Simulation summary

Ru5Ga3 [Cmmm]
functional: MACE-MPA-0 (machine-learned potential)
bulk modulus B<sub>0</sub>: 241 GPa

CsTlSe [P4/nmm, no. 129]
functional: r²SCAN
formation energy per atom: -0.87 eV atom⁻¹

wurtzite zinc sulfide, -1.5% biaxial strain in the (11-20) plane
functional: GGA-PBEsol
atomic volume: 18.9 A^3/atom
observed: unstrained ZnS (P63mc): volume = 19.81 Å³/atom (diffraction)

Nb<sub>3</sub>Al<sub>2</sub> [P4/mbm, no. 127], at 10 GPa
functional: r²SCAN
volume strain ε<sub>V</sub>: -5.265 %